First-principles data

DFT-PBE run on CsGaOSe (Pmm2), at 2 GPa finished: mean density of states in a window of roughly ±0.2 eV centred on E_F = 0.191 states/eV per atom, Fermi-surface average of v_F = 3.340 10⁵ m/s
DFT-PBEsol run on C5TiW3Zr (R3m), +2.4% biaxial strain in the (0001) plane, other dimensions held finished: calculated energy band gap = 0.0 eV
DFT-PBEsol run on Tl2Y2S3O (Pm), -1% biaxial strain in the (001) plane finished: volume per atom = 23 Å³ per atom
DFT (LDA) run on NbS4W (P-6m2) finished: volume per atom = 17 Å³ per atom
DFT (r2SCAN) run on Al2HfO6Sn (P4/mmm) finished: volume per atom = 10 Å³ per atom
HSE06@PBE run on AlAs3Ga2 (Imm2), +1.6% biaxial strain in the (001) plane, other dimensions held finished: calculated energy band gap = 1.3 eV
AM05 run on MoN3Ti2 (Immm) finished: volume per atom = 9 Å³ per atom
DFT (r2SCAN) run on H2SiSnV2 (Pmm2) finished: mean density of states in a window of roughly ±0.2 eV centred on E_F = 0.428 states/eV per atom
DFT-PBE run on CSi (P63mc) finished: volume per atom = 10 Å³ per atom [observed: CSi (R3m): volume = 10.33 Å³/atom (diffraction)]
DFT-PBE run on EuSb2Si (P3m1) finished: Fermi-surface average of v_F = 2.864 10⁵ m/s, maximum local spin moment = 6.906 μ_B
GFN1-xTB (tight binding) run on Sn2Ge5C (R3m) finished: compression modulus = 71 GPa
DFT-PBEsol run on Au2Ba (P6/mmm) finished: volume per atom = 27 Å³ per atom [observed: volume = 27.44 Å³/atom (diffraction)]